Simulation summary

With r2SCAN meta-GGA, we obtain for ClCs3F2 [P-3m1, No. 164] (remark: doubtful) a hole mass (harmonic mean over directions) of 4.280 m_e.
Calculations on CuMg2Pt5 [I4/mmm, No. 139] with rMS-RPBEl yield a density of states within about 0.2 eV of the Fermi level of 0.587 states/eV per atom.
Calculations on NiSi (nickel monosilicide) [Pmmn, No. 59] with PET-OMAD-S (machine-learned potential) yield a bulk modulus of 180 GPa. Experiment gives it a bulk modulus of 162 GPa (powder, 300 K, diamond anvil cell XRD to 44 GPa).
Calculations on Ge2InO7Y [C2, No. 5] ((001)-plane biaxial strain: -1%) with HISS yield a calculated smallest direct gap of 5.879 eV.
With r2SCAN meta-GGA, we obtain for Zn2AlBiO6 [R3] (-2% biaxial strain in the (11-20) plane) an energy relative to the unstrained cell of 7.769 meV/atom and a mean in-plane stress, positive in tension of -5.939 GPa.
Calculations on Gd3ScC [Pm-3m] (on the lattice of Gd3ScO) with MACE-MPA-0 (machine-learned potential) (remark: without LO-TO splitting) yield a highest zone-center phonon of 246 cm⁻¹.
With r2SCAN meta-GGA, we obtain for AuPt5 [P4/mmm, No. 123] ((001)-plane biaxial strain: -2.4%) a lattice constant a of 2.726 Å, a lattice constant c of 12.47 Å, a density of 21.01 g/cm³, a mean distance to the nearest neighbour of 2.726 Å, a shortest distance from Pt to its first shell of neighbours of 2.726 Å and a longest distance from Pt to its first shell of neighbours of 2.907 Å.
With DFT (PBEsol), we obtain for BeTe4Zn3 [P-43m, No. 215] ((001)-plane biaxial strain: +1.5%) a calculated smallest direct gap of 1.622 eV.